When cesium gold hydride (Cs2AuH) (space group R-3m, #166) is calculated with HSE06 hybrid DFT, the atomic volume is 41.7 Å³ per atom.

We ran r2SCAN+D3(BJ)-ATM on Cs3Li3Sb2 (space group R-3m) (remark: doubtful) and found that its harmonic average of the effective mass of holes over crystal directions is 1.408 m_0.

We ran r2SCAN meta-GGA on Y2IrNi3 intermetallic (space group R-3m, #166) and found that its electronic density of states near the Fermi level (within about 0.2 eV) is 0.892 states/eV per atom.

We ran DFT (PBEsol) on MgAg2Al2 intermetallic (space group C2/m, #12) and found that its formation enthalpy is -0.12 eV/atom.

We ran optB86b-vdW on B4AsP3 (space group Cm, #8) and found that its computed energy gap is 1.07 eV.

When copper chromium sulfide (Cu2CrS4) (space group I-42m, #121) is calculated with rVV10 (remark: without LO-TO splitting), the highest-frequency Γ mode without LO–TO splitting is 450 1/cm.

When BiFeB2O6 (space group R-3, #148) is calculated with PBEsol+DMFT (remark: not the ground state), the computed energy gap is 4.04 eV.

When KLaTe2 (R-3m) is measured, the volume is 38.36 Å³/atom (diffraction). When potassium lanthanum telluride (KLaTe2) (space group R-3m, #166) is calculated with SCAN+rVV10, the atomic volume is 38.5 Å³ per atom.

We ran PET-OMAD-S+D3(BJ) (machine-learned potential) on Li2HfCl6 (lithium hafnium chloride) (space group P-31m, #162) (in the unit cell of Li2HfBr6) (remark: without LO-TO splitting) and found that its highest-frequency Γ mode without LO–TO splitting is 315 1/cm.

When tetrarooseveltite (bismuth arsenate) ((110) biaxial strain, ε = -1.5%) is calculated with DFT (PBEsol), the total (electronic + ionic) dielectric constant is 27.5.

When RhPSe (space group P213) is calculated with r2SCAN meta-GGA (remark: without LO-TO splitting), the highest-frequency Γ mode without LO–TO splitting is 395 1/cm.

When zinc tin selenide (Zn4SnSe5) (space group I4/mmm, #139) (in the unit cell of Cd4SnSe5) is calculated with DFT (PBEsol), the lowest Γ-point phonon frequency excluding acoustic modes (imaginary reported as negative) is -102.8 1/cm.